First-principles data

crystal & symmetry & functional & average volume per atom [Å3/atom] & experiment \\
\hline
Al32AsN31 & P-43m & DFT-r2SCAN & 10.7 & - \\
Zr15PdSi16 & C2 & DFT-r2SCAN & 17.5 & - \\
Li3Ni4SbO8 & P-1 & r²SCAN+U & 9.2 & - \\
Ni3Pt4 & R3 & DFT-PBEsol & 13.2 & - \\
Sb2N5F11 & C2/c & r²SCAN+rVV10 & 14.0 & volume 15.47 Å³/atom (diffraction) \\
Pb7Ni8FeI8O48 & P1 & DFT-r2SCAN & 13.1 & - \\
CdAlAsSe & Pmn21 & DFT-r2SCAN & 25.4 & - \\
Sr3CoON2 & P4/mmm & DFT-r2SCAN & 18.1 & - \\
BaCeO3 & Pnma & DFT-r2SCAN & 17.1 & volume 17.11 Å³/atom (diffraction) \\
CuIn3Sb2Te2 & Cmm2 & r²SCAN+rVV10 & 32.4 & - \\
K3Ta4O12 & Im-3m & DFT-r2SCAN & 13.2 & - \\
Sr3Pd4In4 & Immm & DFT-r2SCAN & 23.9 & - \\
Y2TiN3 & Immm & DFT-PBEsol & 12.4 & - \\
Au32SeS15 & P-43m & B3LYP & 26.5 & - \\
Ti6AuZn & Pm-3 & DFT-r2SCAN & 16.3 & - \\
Bi2MnTe4 (manganese bismuth telluride) & R-3m & vdW-DF-cx & 30.8 & volume 31.69 Å³/atom (diffraction) \\
Ag16ScGa7B8S32 & I-4 & r²SCANh & 18.9 & - \\
pyrochlore lutetium titanate & - & DFT-HSE06 & 11.3 & - \\
Nb3Mo & P4/mmm & DFT-r2SCAN & 17.3 & - \\
L12 Pd3Sn & - & DFT (LDA) & 15.3 & volume 15.71 Å³/atom (diffraction) \\
Ga2BiTe & P4/mmm & r²SCAN+rVV10 & 25.3 & - \\
NiSn(BO3)2 & R-3 & r²SCAN+U & 9.5 & - \\
ScFe10Si2 & Immm & DFT-r2SCAN & 12.5 & - \\
ZnMnO3 & R-3 & DFT-HSE06 & 9.8 & - \\
Ag3InGa2S6 & I-4 & HSE06+D3 & 21.8 & - \\
BeGa2SiN4 & I-4 & DFT-r2SCAN & 9.7 & - \\
CaSn4Te5 & R-3m & r²SCAN+rVV10 & 32.2 & - \\
Sc3Mo2Ge3 & P63/mcm & DFT-r2SCAN & 17.5 & - \\
fcc Ca & Fm-3m & revTPSS & 42.0 & volume 43.34 Å³/atom (diffraction) \\
InGaTe & P21/m & DFT-r2SCAN & 29.5 & - \\
CaAu2O4 & I41/a & DFT-HSE06 & 13.0 & volume 12.86 Å³/atom (diffraction) \\
Mg3Rh3Ga & I4mm & DFT-r2SCAN & 15.2 & - \\